Simulation summary

ε-InSe, Cl_Se (site 1 of 2), 1 in every 16 substituted by DFT-HSE06 (remark: doubtful) -> calculated largest gap near E_F 0.862 eV, net magnetic moment of the simulation cell (spin only) 0.000 μB, maximum local spin moment 0.000 μB; vs lab value: undoped InSe (P-6m2): band gap 1.31 eV (4 K, near-band-edge photoluminescence peak)
Bi3SbS3Te3 in Cm, No. 8, V_S[0] (next to 3 Sb), 30-site supercell by r2SCAN+D3(BJ)-ATM -> calculated largest gap near E_F 0.404 eV, calculated energy gap between occupied and unoccupied states 0.243 eV
ordered Ta1.5Nb0.5TiC3 in P3m1, No. 156, V_Ta[0] (site 1 of 3), 48-site supercell by DFT-r2SCAN -> avg. 1NN radial relaxation around the defect (+ outward, − inward) 0.046 Å, maximum displacement of a host atom from its unrelaxed position 0.082 Å
K2PbSeTe in P-1, No. 2, Au_Pb, 1 in every 6 substituted by DFT-r2SCAN -> net magnetic moment of the simulation cell (spin only) 1 μB, maximum local spin moment 0.167 μB
orthorhombic MgGeN2, Mn_Mg, 1 in every 8 substituted by r2SCAN+rVV10 -> net magnetic moment of the simulation cell (spin only) 5 μB, maximum local spin moment 4.116 μB
Ti4Rh2Pt2CuAg3Al4 in I-42m, No. 121 by r2SCAN-L (remark: doubtful: it includes the strain energy of another functional's geometry) -> heat of formation -0.53 eV atom⁻¹
Ta4Ru in I4/m, No. 87, (1 1 0) face, t_film = 15.3 Å by DFT-PBEsol -> γ_surf 3.43 J/m2
RuIr2Co in I-4m2, No. 119, V_Co[0], relative to the pure elements, supercell of 32 atoms by DFT-HSE06 (remark: doubtful: it includes the strain energy of another functional's geometry) -> defect formation energy 1.16 eV
Y6RuGa2 in P-62m, No. 189, (10-10) face, t_film = 13.4 Å by DFT-HSE06 -> calculated E_g 0.00 eV
YPd3Ga4 in P4/mmm, No. 123, Ag_Pd (8-fold site), doped with 8.33% silver by mBEEF -> near-Fermi-level density of states (DOS, window half-width ≈ 0.4 eV) 0.447 states/eV per atom
Au4Cu3 in I4/mmm, No. 139, (1 0 0) face, t_film = 5.8 Å by DFT-HSE06 (remark: doubtful: it includes the strain energy of another functional's geometry) -> γ_surf 1.03 J/m2
LaAuO in R-3m, No. 166 by MACE-MPA-0 (machine-learned potential) -> bulk modulus 82 GPa
ordered In0.25Al0.75As0.25P0.75 in Pmm2, No. 25 by DFT (LDA) -> mixing enthalpy with respect to Pmm2 InAl3As4 and Pmm2 InAl3P4 4.431 meV/atom
Sr2AgGa in P4/mmm, No. 123, (1 1 0) face, t_film = 8.1 Å by DFT-PBEsol (remark: doubtful) -> near-Fermi-level density of states (DOS, window half-width ≈ 0.2 eV) 0.844 states/eV per atom
Ca2Pt2Ge in Fdd2, (100) surface, 4.9 Å film by optB88-vdW -> near-Fermi-level density of states (DOS, window half-width ≈ 0.2 eV) 0.511 states/eV per atom
ordered In0.375Ga0.625P0.875Sb0.125 in Pm, No. 6 by DFT-r2SCAN -> lattice parameter a 6.992 Å, unit-cell parameter b 4.021 Å, c 13.44 Å
Fr2TlAlF6 in Fm-3m, No. 225, Ge_Al, doped with 14.3% germanium by RS-DDH -> calculated largest gap near E_F 3.639 eV, calculated energy gap between occupied and unoccupied states 3.190 eV, net magnetic moment of the simulation cell (spin only) 1 μB, maximum local spin moment 0.403 μB
ordered In0.625Al0.375Sb in Amm2, No. 38, Se_Sb (site 4 of 6), 1 in every 16 substituted by MS0 -> ΔE_sub -0.07 eV
La2NiS in Cmcm, neutral La vacancy (7-fold site), 32-atom cell, from the pure elements by PET-MAD-S 1.6 (machine-learned potential) -> defect formation energy 2.67 eV
GaMoO4F in P4/nmm, (100) surface, 13.6 Å film by DFT (LDA) -> calculated minimum direct band gap 3.043 eV
Pt2B in Fddd, (010) surface, 4.3 Å film by DFT-HSE06 -> workfunction 5.73 eV
PbSnO3 in R-3, No. 148, (11-20) face, t_film = 5.5 Å by HSE12s+SOC -> calculated minimum direct band gap 3.958 eV; vs lab value: bulk PbSnO3 (Fd-3m): band gap 2.8 eV (powder, UV-vis diffuse reflectance)
NbIr2Cu, (100) slab, t_film ≈ 8 Å, surface ∥ parent {110}_tet by WC -> near-Fermi-level density of states (DOS, window half-width ≈ 0.2 eV) 0.876 states/eV per atom
CrSbS3 in Pnma, No. 62, (0 0 1) face, t_film = 12.5 Å by mBEEF -> E_vac − E_CBM 4.41 eV
CaGa3Al in I4mm by PET-OMat-S (machine-learned potential) (remark: without LO-TO splitting) -> highest optical phonon frequency at Γ 322 cm⁻¹
In2BSb3 in I-4m2, No. 119, (1 0 0) face, t_film = 6.4 Å by DFT-r2SCAN (remark: doubtful) -> workfunction 4.67 eV
SrLa4Se5 in I4/mmm, No. 139, (1 1 0) face, t_film = 9.1 Å by DFT-PBEsol -> γ_surf 0.54 J/m2
Ti2Co3Si in P6_3/mmc, No. 194, (10-10) face, t_film = 4.1 Å by HISS -> workfunction 4.15 eV
ordered GaTe0.375Se0.625, 2D form by DFT-PBEsol (remark: doubtful) -> E_vac − E_CBM 4.05 eV
YZrAs in P4/nmm, (100) surface, 8.1 Å film by MS0 (remark: doubtful: it includes the strain energy of another functional's geometry) -> γ_surf 1.42 J/m2
TiMnO4 in P2/c, No. 13, (0 0 1) face, t_film = 7.3 Å by HISS (remark: not the ground state) -> ionization energy 8.54 eV
MgBeGe2P4 in I-4, No. 82 by DFT-PBEsol -> G_Hill 42.60 GPa, Young's modulus (Voigt–Reuss–Hill average) 108.1 GPa, c11 115.4 GPa, c12 57.22 GPa, c13 58.63 GPa, c33 122.0 GPa